Formula; Symmetry; System; measured; Theory; Remark; Result
CuAu-ordered GaP0.5As0.5; -; -; -; r2SCAN; -; "single-crystal elastic constant C44 66.15 GPa; Hill-averaged Poisson ratio 0.230; longitudinal sound speed in the polycrystalline material 5.620 km/s; shear sound speed (polycrystalline) 3.328 km/s; elastic Debye temperature θ_D 394.9 K"
Al6AsP2Sb3; P31m; -; -; HSE06@PBE; -; calculated VBM–CBM gap 0.92 eV
ordered Mg0.4Zn0.6O; R3m; As_O (site 3 of 5), 1 in 20; -; r2SCAN; -; substitutional energy 5.51 eV
Bi2Te3; R-3m; sheet, 1 layer; Bi2Te3 (R-3m): electron affinity 5.2 eV; PBE; -; conduction band minimum below the vacuum level 4.28 eV
ordered Ge0.5Si0.5O2; P2_1; neutral V_Si, 24-atom cell, from the pure elements; -; PBEsol+D3(BJ); doubtful: it includes the strain energy of another functional's geometry; formation energy 14.68 eV
strontium tin hafnium oxide (Sr3SnHf2O9); Cmmm; -; -; MACE-MPA-0+D3(BJ) (machine-learned potential); -; formation enthalpy -3.24 eV per atom
barium zirconium oxide (BaZrO3); Imma; -; BaZrO3 (Pm-3m): volume 14.73 Å³/atom (diffraction); rigid-ion Morse (force field); -; atomic volume 14.8 A^3/atom
RuCo3Ni2; Pmmm; (110) surface, 8.1 Å film; -; PBEsol; -; magnetization M 1.04 μB/atom
tantalum vanadium oxide (TaVO5); Pmn2_1; (100) facet, 9.4 Å film; -; HSEsol; -; calculated VBM–CBM gap 3.03 eV
Ni-Al compound Ni2Al5; P6_3/mmc; neutral V_Al (next to 8 Al and 3 Ni), 28-atom cell, Al-rich; -; LDA; doubtful: it includes the strain energy of another functional's geometry; formation energy 1.01 eV
tantalum molybdenum sulfide (TaMoS4); P-6m2; As_S (next to 3 Ta), 6.25% As; -; PBE+D3(BJ); -; "a 3.219 angstrom; lattice parameter c 12.10 angstrom; mean dopant–neighbour distance over the 3 closest atoms 2.639 angstrom; ΔV_atom/V_atom 0.361 %"
(010) C2Ca-II surface; C2/c; 8.2 Å film; -; r2SCAN; -; conduction band minimum below the vacuum level 3.09 eV